Computed values

hexagonal Ni3In, +3% biaxial strain parallel to (11-20) | HISS (remark: doubtful: the cell isn't fully relaxed) | net spin moment 0.46 Bohr magnetons per atom
MgSm3Y2 in P4/mmm | DFT (LDA) | net spin moment 3.15 Bohr magnetons per atom
half-Heusler ErPtBi | DFT-PBEsol | net spin moment 0.91 Bohr magnetons per atom
CuBi2MnO6 in C2/m | HISS (remark: not the ground state) | net spin moment 0.40 Bohr magnetons per atom
Co2MnSn in Fm-3m | DFT (LDA) | net spin moment 1.25 Bohr magnetons per atom [expt.: saturation moment per atom = 1.27 μB (saturation magnetisation)]
gadolinium tantalate in P2/c, -1% biaxial strain parallel to (001) | r²SCAN0 | net spin moment 1.17 Bohr magnetons per atom [expt.: unstrained GdTaO4 (C2/c): saturation moment per atom = 1.147 μB (powder, saturating magnetisation at 2 K and 9 T)]
MnAgF6 in R-3 | OFR2 | net spin moment 0.25 Bohr magnetons per atom
IrPdO4 in Cmmm | AM05 | net spin moment 0.00 Bohr magnetons per atom
HfVSe2Te2 in P-3m1 | rVV10 | net spin moment 0.20 Bohr magnetons per atom
PtNi3O6 in R3, +3% biaxial strain in the (0001) plane | AM05 | net spin moment 0.00 Bohr magnetons per atom
MnBeZn2O4 in I-42m, same cell size and shape as MgBeZn2O4 | r²SCAN+rVV10 | net spin moment 0.62 Bohr magnetons per atom
ZrTaFe2 in P4/mmm | DFT (r2SCAN) | net spin moment 0.32 Bohr magnetons per atom
ilmenite-type MnNiO3 in R-3, -1% biaxial strain parallel to (0001) | MGGAC | net spin moment 0.20 Bohr magnetons per atom [expt.: unstrained MnNiO3 (R-3): saturation moment per atom = 0.152 μB (0 K)]
VRh2Ni in P4/mmm, same cell size and shape as TiRh2Ni | LDA+SOC | net spin moment 0.00 Bohr magnetons per atom
TiCo7 in Fm-3m | BLYP (remark: doubtful) | net spin moment 1.14 Bohr magnetons per atom
NiIrCo2 in F222 | DFT-PBEsol (remark: doubtful: it relaxed to a cell whose proportions differ from the given one's by over 8%) | net spin moment 0.98 Bohr magnetons per atom
PtNi3 in R-3m | r²SCAN+rVV10 | net spin moment 0.73 Bohr magnetons per atom [expt.: Ni0.75Pt0.25 (alloy): saturation moment per atom = 0.44 μB]
Ru2CoNi2 in C2/m | LDA (VWN) | net spin moment 0.51 Bohr magnetons per atom
PbMnBr2I2 in C2/m, same cell size and shape as PbCdBr2I2 | LDA+U | net spin moment 0.83 Bohr magnetons per atom
IrNi5 in Cmmm, -2.25% biaxial strain parallel to (010) | DFT-PBEsol | net spin moment 0.50 Bohr magnetons per atom
Ti3WAu2 in P4/mmm | hybrid DFT (HSE06) (remark: doubtful) | net spin moment 0.19 Bohr magnetons per atom
Sm2CuAl in P4/mmm | DFT (r2SCAN) | net spin moment 2.92 Bohr magnetons per atom
Ba2MnCo3Sb4 in C222 | DFT-PBEsol | net spin moment 0.55 Bohr magnetons per atom
LiFeF4 in Cmmm, +1.6% uniaxial strain along [100] | r²SCANh | net spin moment 0.00 Bohr magnetons per atom